DFT results

- rhombohedral MgBi₂HfO₆ (R3, #146): LDA ρ 9.242 g/cm^3, average nearest-neighbor distance 2.085 Å, lattice parameter along the a axis 5.640 Å, lattice constant c 14.03 Å, ⟨d⟩ from the Hf site to its 6 NNs 2.069 Å
- tetragonal HfO₂, +3% isotropic strain within the (001) plane: HSE06@PBE calculated minimum direct band gap 6.049 eV; vs lab value: unstrained HfO2 (monoclinic, P21/c): smallest direct gap 5.61 eV (powder, 300 K, diffuse reflectance)
- InGa2N3 (Cm), -3% biaxial strain in the (001) plane: GFN1-xTB (tight binding) cell volume per atom 13.7 Å^3/atom
- trigonal ScGe₂SbTe₅ (P3m1, #156), +0.75% isotropic strain within the (0001) plane: rev-vdW-DF2 lattice parameter along the a axis 4.246 Å, lattice constant c 16.96 Å, ρ 5.958 g/cm^3, average nearest-neighbor distance 2.939 Å, distance from germanium to the closest atom in its first coordination shell 2.916 Å, maximum first-shell Ge–neighbour separation r_max 3.109 Å
- tetragonal In₃PSb₂ (I4/mmm, #139), +0.8% axial strain in the [100] direction: r2SCAN density of states within about 0.2 eV of the Fermi energy 0.554 states/eV per atom, E_strain 0.348 meV per atom, uniaxial stress σ (positive in tension) 0.500 GPa
- t-ZrO₂: PBEsol conduction-band effective mass 0.76 m₀
- trigonal Mo₄S₅Se₃ (P3m1, #156), -1% isotropic strain within the (0001) plane: GFN1-xTB (tight binding) (remark: doubtful: it relaxed to a cell whose proportions differ from the given one's by over 8%) cell volume per atom 18.4 Å^3/atom
- matlockite-type BiOI: LDA calculated E_gap 1.46 eV; vs lab value: band gap 1.89 eV (298 K, indirect, optical absorption)
- rhombohedral CdFe₂B₂O₇ (R-3c, #167): PBE+U highest spin moment of any atom 4.210 μB
- rhombohedral In₅As₂Sb₃ (R3m, #160): PET-OMAD-S (machine-learned potential) c44 18.90 GPa
- monoclinic K₂LaV₂O₇ (P2₁/m, #11): PBE+U formation energy -2.73 eV atom⁻¹
- monoclinic Hf₄S₇Se (Pm, #6): PBE calculated E_gap 0.81 eV
- trigonal AlB₂P₃ (P3m1, #156): rVV10 density of states within about 0.4 eV of the Fermi energy 0.172 states/eV per atom
- trigonal Bi₆TeSe₅ (P3m1, #156): PET-OMAD-S+D3(BJ) (machine-learned potential) (remark: without LO-TO splitting) highest-frequency Γ mode without LO–TO splitting 169 cm⁻¹
- Ba2AlTaO6 (Fm-3m): PBEsol static dielectric constant κ 22.9
- calcite-type InBO₃: PBE shear modulus (VRH average) 67.59 GPa, modulus of elasticity (Hill average) 176.2 GPa, c11 291.4 GPa, c12 123.0 GPa, c13 98.68 GPa
- tetragonal Cu₃SnO (P-4m2, #115): PBE+U (remark: doubtful) density of states within about 0.4 eV of the Fermi energy 0.434 states/eV per atom
- trigonal BaGaSnH (P3m1, #156): LDA cell volume per atom 22.5 Å^3/atom
- 1T-NiTe₂, -2% isotropic strain within the (0001) plane: LDA Fermi velocity averaged over the Fermi surface 6.482 10⁵ m/s, E_strain 8.017 meV per atom, ⟨σ∥⟩ (tension positive) -2.941 GPa
- orthorhombic Ga₂AlPAs₂ (Imm2, #44), -1.2% axial strain in the [001] direction: HSE06@PBE calculated E_gap 1.88 eV
- Te-I, +2% biaxial (0001) strain at constant perpendicular cell length: PBE+D3(BJ) (remark: doubtful: the gap is so narrow that the bands may be crossed or inverted) calculated E_gap 0.08 eV; vs lab value: unstrained Te (P3221): band gap 0.33 eV
- Li (Fm-3m), +3% biaxial strain in the (111) plane, other dimensions held: PBEsol average nearest-neighbor distance 3.087 Å, distance from lithium to the closest atom in its first coordination shell 3.087 Å, maximum first-shell Li–neighbour separation r_max 3.147 Å
- hexagonal Ba₂PtAuAs₂ (P-6m2, #187): PBEsol density of states within about 0.2 eV of the Fermi energy 0.363 states/eV per atom
- Ge2InGaTe5 (P3m1), at 1 GPa: rVV10 calculated E_gap 0.00 eV
- tetragonal PbF₄ (I4/mmm, #139): PBEsol+D3(BJ) calculated E_gap 2.11 eV
- orthorhombic FeTeSe (Pmn2₁, #31): r2SCAN K0 108 GPa
- tetragonal ZrTiCo₂As₂ (P-4m2, #115): GW (G0W0@PBE) calculated minimum direct band gap 1.881 eV
- zinc-blende GaAs (F-43m), +1% uniaxial strain along [110]: PBE ρ 4.980 g/cm^3, average nearest-neighbor distance 2.498 Å, distance from arsenic to the closest atom in its first coordination shell 2.498 Å, maximum first-shell As–neighbour separation r_max 2.506 Å, mean transverse strain ε_trans -0.226 %; vs lab value: unstrained GaAs (cubic, F-43m): density 5307 kg/m³ (single crystal)
- cubic perovskite PbSnO₃ (Pm-3m, #221), at a pressure of 9 GPa: HSE06 (remark: doubtful: the step to a band edge, which was taken from another method's bands, may not hold here) calculated E_gap 3.37 eV; vs lab value: PbSnO3 (Fd-3m) at ambient pressure: band gap 2.8 eV (powder, UV-vis diffuse reflectance)
- tetragonal Sr₃HfMn₂O₉ (P4mm, #99): LDA calculated E_gap 0.00 eV
- orthorhombic WMoN₂ (Pmm2, #25), +1.5% isotropic strain within the (010) plane: PBE cell volume per atom 10.5 Å^3/atom
- B3N2As (P-6m2): rev-vdW-DF2 cell volume per atom 12.3 Å^3/atom